Within DFT-r2SCAN, OsPS (space group P21/c) (remark: without LO-TO splitting) is found to have a highest zone-center phonon frequency of 513 cm⁻¹.
Within r²SCAN+rVV10, wakefieldite (YVO4) is found to have a volume of 13.2 Å³ per atom. When it is measured, the volume is 13.28 Å³/atom (diffraction).
Within DFT-r2SCAN, Ni7CuP16 (space group P-1) is found to have a density of 4.53 g/cm³, an energy above competing phases of 41 meV/atom, a cohesive energy of 4.14 eV/atom and a states at Fermi level of 0.25 per eV per atom.
NbAs2S2 (space group R-3m) was studied in r²SCAN+D3, where its formation energy equals -0.69 eV per atom.
LiBiO2 (space group Pmn21) was studied in DFT-HSE06, where its calculated band gap equals 2.12 eV.
Within DFT-r2SCAN, NaBeBN2 (space group Fmmm) (remark: without LO-TO splitting) is found to have a highest zone-center phonon frequency of 1413 cm⁻¹.
Within r²SCAN+rVV10, Bi2S3 (space group Pnma) is found to have a volume of 25.4 Å³ per atom.
Li6CaMg2O6 (space group R-3) was studied in DFT-r2SCAN, where its density-of-states mass of the electrons equals 0.55 mₑ, its electron mass in the lightest direction equals 0.54 mₑ, its electron mass in the heaviest direction equals 0.57 mₑ, its electrons' distance to the next band at their edge equals 2.30 eV, its density-of-states mass of the holes equals 4.02 mₑ and its hole mass in the lightest direction equals 1.90 mₑ.
Within r²SCAN+rVV10, Ba2GeSe4 (space group P21/m) is found to have a calculated band gap of 1.81 eV.
In(SH)S (space group Pmn21) was studied in a fit to the RPA's screening (on r²SCAN's bands), where its inverse range of the screening equals 1.23 Å⁻¹.
Within r²SCAN, of the electrons alone, at long wavelengths, CsLaO2 (space group R-3m) is found to have a refractive index of 1.949 and a birefringence of 0.092.
KNaLiP (space group P-3m1) was studied in DFT-r2SCAN, where its formation energy equals -0.52 eV per atom.
Li2PdSn2 (space group P-3m1) was studied in DFT-PBEsol, where its calculated band gap equals 0.00 eV.
Within DFT-r2SCAN, NbW (space group Cmme) is found to have a density of 13.66 g/cm³, an energy above competing phases of 27 meV/atom, a cohesive energy of 7.23 eV/atom and a states at Fermi level of 0.60 per eV per atom.
Li3Pd2Bi2 (space group R3m) was studied in DFT-r2SCAN, where its density equals 8.17 g/cm³, its energy above competing phases equals 5 meV/atom, its cohesive energy equals 3.00 eV/atom and its states at Fermi level equals 0.38 per eV per atom.
Mn2SnS4 (space group Cmmm) was studied in DFT-HSE06, where its calculated least direct gap equals 1.95 eV.
NaCa3Rh3H12 (space group R-3m) was studied in DFT-r2SCAN, where its formation energy equals 0.24 eV per atom.
K2CuAs (space group Cmcm) was studied in a relaxation time of 10 fs in r²SCAN with spin-orbit coupling, where its peak power factor with electrons at 600 K for 10 fs equals 12.2 μW/(cm K²) and its peak power factor with holes at 600 K for 10 fs equals 18.7 μW/(cm K²).
Within DFT-HSE06, PbGeO3 (space group R-3) is found to have a formation energy of -1.51 eV per atom.
Within Boltzmann equation in r²SCAN, double perovskite Sr2YSbO6 is found to have a mean lattice thermal conductivity at 300 K by the Boltzmann equation in r2SCAN of 3.38 W/(m K).
ordered Sr0.5Ca0.5I0.5Br1.5 (space group Pc) was studied in r²SCAN+rVV10, where its volume equals 33.5 Å³ per atom.
2H-CuAlO2 was studied in DFT-HSE06, where its formation energy equals -2.19 eV per atom.
Within rev-vdW-DF2, ZrPI (space group C2/m) is found to have a density of 5.07 g/cm³, an energy above competing phases of 194 meV/atom and a states at Fermi level of 0.31 per eV per atom.
BaMg4Ge3 (space group P4/mmm) was studied in DFT-r2SCAN, where its formation energy equals -0.49 eV per atom.